First-principles data

Calculations on Mn₂FePtNi₄ in Pmm2, #25 (+3% biaxial strain in the (010) plane) with PBEsol yield a total magnetic moment per atom of 1.3 μB/atom.
Calculations on NiMnSb in I4̄m2, #119 (on the lattice of AuMnSb) with WC yield a total magnetic moment per atom of 0.0 μB/atom. Experimentally, unstrained NiMnSb (C1b, F-43m) has a saturation moment per atom of 1.34 μB.
Calculations on MnPtAs in P4₂/mmc, #131 with PBEsol yield a total magnetic moment per atom of 1.5 μB/atom.
With r2SCAN, we obtain for Ni₉Al₂Ge in P4/mmm, #123 (+2.25% biaxial strain in the (100) plane, other dimensions held) a total magnetic moment per atom of 0.2 μB/atom.
Calculations on MnNbP₂ in P3̄m1, #164 (at 4.5 GPa) with WC yield a total magnetic moment per atom of 0.5 μB/atom.
Calculations on MnCoPt₃Ni₃ in P4̄m2, #115 (-2.25% biaxial strain in the (001) plane, other dimensions held) with r2SCAN yield a total magnetic moment per atom of 0.2 μB/atom.
With PBE, we obtain for Ta₃Mn₅B₂ in P4/mbm, #127 a total magnetic moment per atom of 0.4 μB/atom.
Calculations on Mn₅O₈ in C2/m, #12 (-2.4% uniaxial strain along [010]) with PBEsol yield a total magnetic moment per atom of 0.1 μB/atom.
Calculations on NbTi₃O₈ in C2/m, #12 with revTPSS yield a total magnetic moment per atom of 0.1 μB/atom.
With PBE+U, we obtain for VCr₂AlO₆ in R3, #146 (+2% biaxial strain in the (0001) plane) (remark: not the ground state) a total magnetic moment per atom of 0.8 μB/atom.
Calculations on Rb₂CrW₅O₁₈ in Cmmm, #65 with r2SCAN yield a total magnetic moment per atom of 0.1 μB/atom.
With PBE, we obtain for Mn₂Ni in I4/mmm, #139 (remark: not the ground state) a total magnetic moment per atom of 0.8 μB/atom.
With r2SCAN, we obtain for BaLaNiO₄ in Cmcm, #63 a total magnetic moment per atom of 0.1 μB/atom.
With PBE, we obtain for PdNi₆Al in P4/mmm, #123 a total magnetic moment per atom of 0.3 μB/atom.
With PBE+D3(BJ), we obtain for HfMo₂ReS₈ in P3m1, #156 (-1.5% uniaxial strain along [0001]) a total magnetic moment per atom of 0.0 μB/atom.
With r2SCAN, we obtain for NiCO3 in R-3c (+1% biaxial strain in the (0001) plane, other dimensions held) a total magnetic moment per atom of 0.0 μB/atom.
With LDA, we obtain for CsCl-type MnHg in Pm3̄m, #221 (-1.5% biaxial strain in the (111) plane) a total magnetic moment per atom of 0.0 μB/atom.
Calculations on NaVO₂ in C2/m, #12 (on the lattice of NaCrO2) with AM05 yield a total magnetic moment per atom of 0.0 μB/atom.
With r2SCAN, we obtain for FeBi₆Ti₄O₁₈ in Fmm2, #42 a total magnetic moment per atom of 0.1 μB/atom.
Calculations on TiNiAl in Amm2, #38 with PBE yield a total magnetic moment per atom of 0.2 μB/atom.
With PBEsol, we obtain for CoPtNi₄Cu₂ in P3m1, #156 (at 7.5 GPa) a total magnetic moment per atom of 0.5 μB/atom.
Calculations on RhNi₂ in P3̄m1, #164 with PBEsol yield a total magnetic moment per atom of 0.6 μB/atom.
With HSEsol, we obtain for VSnPtSe₆ in P3m1, #156 a total magnetic moment per atom of 0.1 μB/atom.
With PBEsol, we obtain for CrZn₃As₂Cl₂ in Cmm2, #35 (+2.25% shear strain between [010] and [001]) a total magnetic moment per atom of 0.5 μB/atom.
Calculations on Mg₈Mn₂Zn₃C₄ in Cmmm, #65 with PBE yield a total magnetic moment per atom of 0.2 μB/atom.
With PBEsol, we obtain for Tl2LiFeF6 in P-3m1 a total magnetic moment per atom of 0.5 μB/atom.
Calculations on a sheet of CuF2 with BLYP yield a total magnetic moment per atom of 0.3 μB/atom.
With PBE0, we obtain for RbMnH₃ in Pm3̄m, #221 a total magnetic moment per atom of 0.0 μB/atom.
With PBE, we obtain for Co2PbBi3 in Pnnm a total magnetic moment per atom of 0.0 μB/atom.
Calculations on O3-type NaRuO₂ (-4.5% uniaxial strain along [0001], other dimensions held) with PBE yield a total magnetic moment per atom of 0.2 μB/atom.
Calculations on MnCoAgSn in F4̄3m, #216 (+1.6% uniaxial strain along [111]) with PBEsol yield a total magnetic moment per atom of 1.1 μB/atom.
Calculations on double perovskite barium ferromolybdate in Fm3̄m, #225 with HSE06 (remark: doubtful) yield a total magnetic moment per atom of 0.4 μB/atom. Experimentally, Ba2FeMoO6 (Fm-3m) has a saturation moment per atom of 0.39 μB (powder, 5 K, SQUID magnetometry at 5 T).